First-principles data

Crystal	Symmetry	System	Theory	Result	observed
Ba2GeSb4S10	P42/mbc, #135	-	r2SCAN+rVV10	cutoff MFP giving half of the total lattice thermal conductivity at 300 K by the BTE with the r2SCAN meta-GGA 20.0 nm; proportion of heat-carrying phonon scattering due to four-phonon interactions in an r2SCAN BTE calculation at 300 K 10.9 %	-
lead bismuth oxide PbBi6O12	P-1, #2	(1-11) surface plane	DFT (r2SCAN)	surface energy γ 0.43 J m⁻²	-
ScZr2C3	C2/m	-	phonons alone in r2SCAN, at 300 K	electron mean free path λ at 300 K (r2SCAN, with any SOC correction) 12.7 nm; phonon contribution to the electrical resistivity at 300 K 10.18 μΩ·cm	-
TiWO5	I4	-	r2SCAN+U	bulk modulus B 172 GPa	-
Ga3CuP2Se2	P-4m2, #115	-	strained cells' stresses (r2SCAN)	longitudinal modulus used as AMSET input 135 GPa	-
GaAsO4 (gallium orthoarsenate)	Cmmm, #65	temperature: 300	DFT (r2SCAN)	c-axis κ_lat at 300 K from first-principles Boltzmann transport (r²SCAN) 41.34 W m-1 K-1	-
Dy-Yb-Mg compound DyYbMg6	P4/mmm, #123	-	hybrid DFT (HSE06)	bulk modulus K at the HSE06 level 36 GPa; elastic shear modulus μ at the HSE06 level 24 GPa; Young's modulus calculated with HSE06 59 GPa	-
silver scandium selenide AgScSe2	R3m, #160	temperature: 300, bands: hse06, carriers: holes, doping: 19	perturbation theory (r2SCAN)	optical dielectric constant (AMSET input) 8.4	-
rock-salt TaC	Fm-3m	-	DFT (r2SCAN)	bulk modulus B 341 GPa	bulk modulus 344 GPa (room-temperature experiment of Brown et al. 1966)
Ga2ZnSiSb4	I-42m, #121	carriers: both	a thermal average over PBEsol's bands (fitted to HSE06's, with spin-orbit coupling)	electron conductivity effective mass (HSE06) 0.165 m_0; m*h,cond (HSE06 bands) 0.287 m_0	-
Zn3As2Se6	I-43m, #217	-	hybrid DFT (HSE06)	calculated minimum direct band gap 2.81 eV	-
calcium beryllium vanadium oxide CaBe2V2O8	P-3, #147	temperature: 300	Boltzmann equation in PET-MAD, on a structure that the potential relaxed and DFT didn't	mean phonon thermal conductivity κph at 300 K from the Peierls-Boltzmann equation with a learned interatomic potential 8.27 W m-1 K-1; lattice thermal conductivity along the most conductive direction at 300 K from the Boltzmann transport equation with a machine-learned potential 9.08 W m-1 K-1; Boltzmann-transport lattice thermal conductivity κl along the poorest-conducting direction at 300 K from a machine-learned force field 6.65 W m-1 K-1; κL anisotropy (max/min) at 300 K from the phonon BTE with an ML potential 1.37; Tr(κL)/3 of the isotope-pure crystal at 300 K from the phonon Boltzmann equation with an ML interatomic potential 8.30 W m-1 K-1; average phonon broadening relative to mode frequency at 300 K from the BTE with a machine-learning force field 1.27 %	-
Mg3VO4	Pm-3m	start: r²SCAN	DFT (r2SCAN)	band gap of the r2SCAN starting point for G0W0 1.68 eV	-
Al4AgNaK2S8	P21/c, #14	temperature: 300	Boltzmann equation in r2SCAN+rVV10	Tr(κL)/3 at 300 K from DFT (r2SCAN) and the Boltzmann transport equation 0.74 W m-1 K-1; minimum principal component of κph(300 K) from the BTE at the r²SCAN level 0.58 W m-1 K-1; ratio of largest to smallest principal lattice thermal conductivity at 300 K from the phonon Boltzmann equation at the r²SCAN level 1.42; r2SCAN+vdW average phonon linewidth-to-frequency ratio at 300 K 4.8 %; coherence fraction κC/(κP + κC) at 300 K in vdW-corrected r2SCAN 58 %	-
cesium indium oxide CsInO2	I-42d, #122	-	DD-r2SCANH with spin-orbit coupling	calculated band gap 4.68 eV	-
Ga4MnAs4Se	R3m, #160	-	hybrid DFT (HSE06)	calculated minimum direct band gap 1.15 eV; density 5.04 g cm⁻³; energy relative to competing phases 33 meV per atom	-